Computed values

Compound	Symmetry	System	Theory	Remark	Result	experimental value
WMoCuAl<sub>5</sub>	#123	-	SevenNet-l3i5 (machine-learned potential)	-	formation energy -0.19 eV per atom	-
HfTiN	#65	+3.6% strain applied along the [001] axis	DFT-PBEsol	-	theoretical band gap 0.00 eV	-
CaPtGa	Pnma	-2% uniaxial strain along [100]	DFT-r2SCAN	-	maximum distance from Pt to its first-shell neighbors 2.636 Å; average Poisson strain 0.632 %	-
rhombohedral BiFeO3	R3c	at 10 GPa	PET-OMat-S (machine-learned potential)	-	cell volume per atom 11.9 Å³/atom	BiFeO3 (R3c) at ambient pressure: volume 12.40 Å³/atom (10 K, diffraction)
TiFePt<sub>3</sub>Ni<sub>3</sub>	#115	-	DFT-PBE	-	electronic density of states near the Fermi level (within about 0.2 eV) 0.530 states/eV per atom; spin polarization near the Fermi level -67.06 %; largest atomic spin magnetic moment 3.232 μB	-
HfZr3Au6In6	I-42m	-0.8% biaxial strain in the (001) plane	PET-OMat-S (machine-learned potential)	-	E<sub>strain</sub> 0.776 meV/atom; avg. in-plane stress (+ = tension) -0.819 GPa	-
Ga2Al2As3Bi	Pm	-1% uniaxial strain along [100]	PET-MAD-S 1.6+D3(BJ) (machine-learned potential)	-	cell volume per atom 24.6 Å³/atom	-
ordered Ga<sub>0.2</sub>Al<sub>0.8</sub>P	#44	-	DFT-PBEsol	-	lowest zone-centre optic mode frequency (negative when imaginary) 88.38 cm^-1; average high-frequency dielectric constant 8.755; long-wavelength index of refraction (isotropic average) 2.959	-
ordered BaZr<sub>0.5</sub>Ti<sub>0.5</sub>O<sub>3</sub>	#225	+1.5% strain applied along the [110] axis	rigid-ion Morse (force field)	-	E<sub>strain</sub> 2.209 meV/atom; uniaxial stress (tension positive) 3.413 GPa	-
AlTaO<sub>4</sub>	#115	-	DFT-r2SCAN	doubtful	reciprocal of the direction-averaged inverse hole effective mass 1.032 m_0	-
MoSSe	#187	+2% (0001) biaxial strain	vdW-DF-C09	-	electron effective mass 0.60 m_0	-
TiW<sub>4</sub>Ru<sub>5</sub>	#123	-	DFT-PBEsol	-	cell volume per atom 14.5 Å³/atom	-
MgZn<sub>2</sub>Se<sub>3</sub>	#25	-	DFT-PBEsol	-	theoretical band gap 1.39 eV	-
ReSnS2Te2	P-6m2	-	DFT-PBE	-	electronic density of states near the Fermi level (within about 0.2 eV) 0.540 states/eV per atom; largest atomic spin magnetic moment 0.001 μB	-
zinc-blende GeC	F-43m	+2.4% uniaxial strain along [111]	HSE06+D3(BJ)-ATM	-	theoretical band gap 2.31 eV	-
AuGaSSe	#8	(001)-plane biaxial strain: +1%, cell clamped out of plane	PBE+D3(BJ)	-	Fermi velocity averaged over the Fermi surface 2.801 10⁵ m/s; E<sub>strain</sub> 1.797 meV/atom; avg. in-plane stress (+ = tension) 1.484 GPa	-
LaScHf<sub>2</sub>O<sub>7</sub>	#5	C2 ordering, 100% unlike pairs	revPBE	-	cell volume per atom 16.7 Å³/atom	-
HfSiS	#129	-	DFT-PBEsol	-	lattice constant a 3.503 Å; c-axis length 7.911 Å; mass per unit volume 8.165 g cm⁻³; average nearest-neighbour interatomic distance 2.578 Å; shortest Hf–neighbor distance in the first coordination shell 2.628 Å; maximum distance from Hf to its first-shell neighbors 2.764 Å	a = 3.52, c = 8 Å (tetragonal PbFCl type)
PdCd3	Pm-3m	on the lattice of PdAu3	MACE-MPA-0 (machine-learned potential)	-	bulk modulus K 131 GPa	-
Ba2LiOsO6	Fm-3m	+1.5% biaxial strain in the (111) plane, other dimensions held	DFT-PBEsol	doubtful: the smearing may have much effect on the result	largest atomic spin magnetic moment 0.000 μB	-
ordered In<sub>0.75</sub>Ga<sub>0.25</sub>P	#25	+1.5% (001) biaxial strain	DFT-PBEsol	-	reciprocal of the direction-averaged inverse hole effective mass 0.134 m_0; E<sub>strain</sub> 3.141 meV/atom; avg. in-plane stress (+ = tension) 1.405 GPa	-
ZrIrSi<sub>2</sub>	#31	-	PET-OMat-S (machine-learned potential)	-	lowest zone-centre optic mode frequency (negative when imaginary) 67.37 cm^-1	-
Hf<sub>3</sub>Ta<sub>3</sub>Al<sub>6</sub>C<sub>10</sub>	#164	-	PET-OMat-S (machine-learned potential)	-	cell volume per atom 11.6 Å³/atom	-
1T'-MoTe<sub>2</sub>	-	+2% (001) biaxial strain	PBE+D3(BJ)	-	lattice constant a 6.462 Å; lattice parameter b 3.539 Å; c-axis length 13.02 Å; mass per unit volume 7.852 g cm⁻³; average nearest-neighbour interatomic distance 2.733 Å; shortest Te–neighbor distance in the first coordination shell 2.698 Å	MoTe2 (1T' monoclinic, P21/m): a = 6.327, b = 3.475 Å (XRD, on the paper's own axes); unstrained MoTe2 (β, monoclinic, P21/m): density 7.67 g/cm³